optPBE-vdW gives the (10-10) surface of ordered PdIn0.5Ga0.5 [P6_3/mmc, #194] (10.8 Å thick) (remark: doubtful: it includes the strain energy of another functional's geometry) a surface energy γ of 1.42 J m⁻².

optPBE-vdW predicts that the V_Al^0 defect in ordered Sc2CuGa0.5Al0.5 [R-3m, #166] (relative to the pure elements, supercell of 32 atoms) (remark: doubtful: it includes the strain energy of another functional's geometry) has an energy of formation of 1.83 eV.

HISS predicts that Co2Ni3Ru3Ge2Si6 [P1, #1] has a mean density of states in a window of roughly ±0.4 eV centred on E_F of 0.141 states/eV per atom.

r2SCAN predicts that Ge substituting for P in GaAl3PAs3 [P3m1] (1 in 4) has a calculated largest eigenvalue gap in the neighborhood of the Fermi level of 1.508 eV and a calculated gap between the highest occupied and lowest unoccupied levels of 0.000 eV.

PBEsol predicts that Sn substituting for P (8-fold site) in WP2 [C2/m] (1 in 24) has a mean density of states in a window of roughly ±0.4 eV centred on E_F of 0.319 states/eV per atom.

HISS predicts that the (110) surface of Ti3Nb2Ru5 [P2/m, #10] (11.2 Å thick) has a work function φ of 3.58 eV.

PET-MAD-S 1.6 (machine-learned potential) predicts that WPt9In2 [P4/mmm, #123] has an isotropic shear modulus μ (Hill approximation) of 75.88 GPa, a Hill-averaged Young's modulus of 200.4 GPa, an elastic tensor component C11 of 281.8 GPa, an elastic tensor component C12 of 145.2 GPa, an elastic tensor component C13 of 139.3 GPa and an elastic tensor component C33 of 267.7 GPa.

HSE06 gives Cs2TeCl4Br2 [I4/mmm, #139] a volume of 36.2 Å³ per atom.

SevenNet-0 (machine-learned potential) gives the Li_Cu defect in Ni2CuZn5 [I4/mmm, #139] (substitution level 1/4) an energy of substitution of -0.25 eV.

PET-MAD-S 1.6 (machine-learned potential) gives CsAuSe3 [C2/c, #15] a volume of 32.6 Å³ per atom. As measured, it has a volume of 31.67 Å³/atom (diffraction).

HSEsol gives the (11-20) surface of Pd2AsTe [P-6m2, #187] (4.0 Å thick) (remark: doubtful) a work function φ of 4.84 eV.

r²SCAN+rVV10 gives a 2D sheet of SnGeS3 [P2_1/c, #14] (number of layers: 1) a hole effective mass (harmonic mean over directions) of 1.866 m_e.